Calculated properties

Within WC, tetragonal LiAlGeO4 in I-4, No. 82 is found to have a volume of 12.3 Å³ per atom. Experiment gives LiAlGeO4 (R-3) a volume of 11.98 Å³/atom (diffraction).
Within MACE-MPA-0 (machine-learned potential), rhombohedral NaNGeO in R3m, No. 160 is found to have a volume of 20.6 Å³ per atom.
Within rev-vdW-DF2, beta-cristobalite SiO2 in I-42d is found to have a volume of 14.4 Å³ per atom. As measured, SiO2 (P3121) has a volume of 12.58 Å³/atom (diffraction).
Within PET-OMAD-S (machine-learned potential), CuPt-type In0.5Ga0.5P is found to have a volume of 22.7 Å³ per atom.
Within PBE, Mo is found to have a volume of 15.8 Å³ per atom. Experiment gives it a volume of 15.59 Å³/atom (diffraction).
InP (pressurized to 8 GPa) was studied in PET-MAD-S 1.6 (machine-learned potential), where its volume equals 23.3 Å³ per atom. Measurements on InP (F-43m) at ambient pressure find a volume of 25.03 Å³/atom (diffraction).
Within WC, beta-La is found to have a volume of 34.3 Å³ per atom. In the lab, La (Fm-3m) shows a volume of 37.30 Å³/atom (diffraction).
Within PBEsol, Ir3RhAl4 in Im-3m is found to have a volume of 13.3 Å³ per atom.
hexagonal HfTaC2 in P-6m2, No. 187 was studied in MACE-MPA-0 (machine-learned potential), where its volume equals 13.7 Å³ per atom.
AlN (+1.2% (0001) biaxial strain) was studied in WC, where its volume equals 10.7 Å³ per atom. Measurements on unstrained AlN (P63mc) find a volume of 10.43 Å³/atom (diffraction).
omega-phase Ti was studied in r2SCAN, where its volume equals 17.0 Å³ per atom. Measurements on Ti (P63/mmc) find a volume of 17.66 Å³/atom (diffraction).
Within PBE, B2 PdMg is found to have a volume of 16.2 Å³ per atom. Experimentally, it has a volume of 15.78 Å³/atom (diffraction).
InAs (pressurized to 3 GPa) was studied in GFN1-xTB (tight binding), where its volume equals 26.8 Å³ per atom. Measurements on InAs (F-43m) at ambient pressure find a volume of 27.79 Å³/atom (diffraction).
tetragonal ordered Sn0.5Ge0.5O2 in I41md, No. 109 was studied in rigid-ion Morse (force field), where its volume equals 10.7 Å³ per atom.
pyrite-type MgTe2 in Pa-3 was studied in PBE, where its volume equals 30.0 Å³ per atom. When MgTe2 (Pa-3) is measured, the volume is 28.89 Å³/atom (diffraction).
trigonal In2AlAs3 in P-3m1, No. 164 was studied in LDA, where its volume equals 20.6 Å³ per atom.